DFT results

Compound & Symmetry & System & Functional & Remark & Result & expt. \\
\hline
Sr4Sn3O10 & I4/mmm & +1.6% biaxial strain in the (100) plane & r²SCAN & - & lattice constant c 29.30 Å; density 5.887 g/cm³; mean distance to the nearest neighbour 2.191 Å; shortest distance from O to its first shell of neighbours 2.018 Å; longest distance from O to its first shell of neighbours 2.077 Å; strain normal to the (100) plane -0.824 % & - \\
tetragonal rhodium cobalt germanide Rh2CoGe & I4/mmm & - & vdW-DF2 & - & formation energy -0.10 eV per atom & - \\
ZrPtAl & P-62m & -2% uniaxial strain along [1-100] & HSE12s+SOC & - & calculated band gap 0.00 eV & - \\
monoclinic C2HgN2Te2 & C2/m & - & rev-vdW-DF2 & without LO-TO splitting & highest zone-center phonon 2120 cm⁻¹ & - \\
orthorhombic La-Co-Ir compound LaCoIr & Imma & pressure: 20 GPa & HSE & without LO-TO splitting & highest zone-center phonon 290 cm⁻¹ & - \\
orthorhombic Y5As4Te & Immm & - & BEEF-vdW & - & volume 25.8 Å³ per atom & - \\
diamond-cubic Ge & Fd-3m & - & r²SCAN & - & volume 22.9 Å³ per atom & volume 22.63 Å³/atom (298 K, diffraction) \\
tetragonal Sr5Se4Te & I4/m & - & PET-OMat-S (machine-learned potential) & - & shear modulus (Hill average) 25.16 GPa; Young's modulus (Hill average) 62.30 GPa; elastic constant C11 82.20 GPa; elastic constant C12 21.80 GPa; elastic constant C13 15.35 GPa; elastic constant C33 87.46 GPa & - \\
SrMnSb2 & P4/nmm & - & PET-OMat-S (machine-learned potential) & - & formation energy -0.44 eV per atom & - \\
La4Co4AlGa & C2 & - & HSE & doubtful: it relaxed to a cell whose proportions differ from the given one's by over 8% & calculated band gap 0.00 eV & - \\
tetragonal calcium gallium oxide Ca3Ga2O6 & I4/mmm & - & LAK & - & hole mass (harmonic mean over directions) 1.110 m_e & - \\
Nb3Mo2Cu2 & R3m & at 4.5 GPa & GGA-PBEsol & - & volume 15.2 Å³ per atom & - \\
rhombohedral Pd-Ag-Cu-Au compound Pd3AgCu2Au2 & R3m & in the unit cell of Ni3AgCu2Au2 & GGA-PBEsol & - & density of states within about 0.2 eV of the Fermi level 0.357 states/eV per atom & - \\
orthorhombic niobium molybdenum carbide NbMo3C4 & Fmm2 & - & PET-OMat-S (machine-learned potential) & - & bulk modulus 323 GPa & - \\
cupric molybdate-III & P-1 & (001) plane strained biaxially by +2%, remaining dimensions unchanged & AM05 & - & density of states within about 0.4 eV of the Fermi level 0.434 states/eV per atom; largest spin moment on one atom 0.002 μB & - \\
cubic Pd-Al compound PdAl2 & Fm-3m & - & HSEsol & - & calculated band gap 0.00 eV & - \\